Calculated properties

Formula, Space group, System, Theory, Result, lab value
Mg2Cd2Zn3O7, R3m, +1.2% (0001) biaxial strain, DFT-PBE, lattice constant a 3.389 Å; lattice constant c 58.16 Å; mass per unit volume 5.009 g/cc; average nearest-neighbor distance ⟨dNN⟩ 2.022 Å; minimum first-shell distance around Zn 1.974 Å; longest Zn–neighbour distance in the first coordination sphere 2.056 Å, -
ordered Sb2S1.5Se1.5, P21/m, "ε_biax = +1% in the (001) plane, all other strains zero", r²SCAN+D3(BJ), average nearest-neighbor distance ⟨dNN⟩ 2.562 Å; minimum first-shell distance around Sb 2.461 Å; longest Sb–neighbour distance in the first coordination sphere 3.512 Å, -
TiNbMoSi6, P2, "ε_biax = +2.4% in the (001) plane, all other strains zero", PET-OMAD-S (machine-learned potential), strain energy Es 19.92 meV/atom; mean in-plane stress σ∥ (positive = tensile) 9.122 GPa, -
tetragonal rutile SnO2, -, -, PBE+D3(BJ), calculated minimum direct band gap 0.837 eV, "band gap 3.6 eV (300 K, optical)"